Simulation summary

According to r²SCAN, LuCl3 (P63/m) has a V/N of 26.4 Å^3/atom.

At the r²SCAN level, rhombohedral EuNiCu2 (R3m) shows a computed band-gap energy of 0.00 eV.

At the PET-OMat-S (machine-learned potential) level, B2 HfRu (Pm-3m) shows an isotropic shear modulus μ (Hill approximation) of 98.64 GPa, a VRH Young's modulus of 253.2 GPa, an elastic stiffness coefficient c11 of 384.1 GPa, an elastic stiffness coefficient c12 of 100.1 GPa, an elastic stiffness coefficient c44 of 77.00 GPa and a ν_VRH of 0.283.

According to r²SCAN, orthorhombic SrSnO3 (Pnma) has a V/N of 13.3 Å^3/atom. Measurements on it find a volume of 13.07 Å³/atom (diffraction).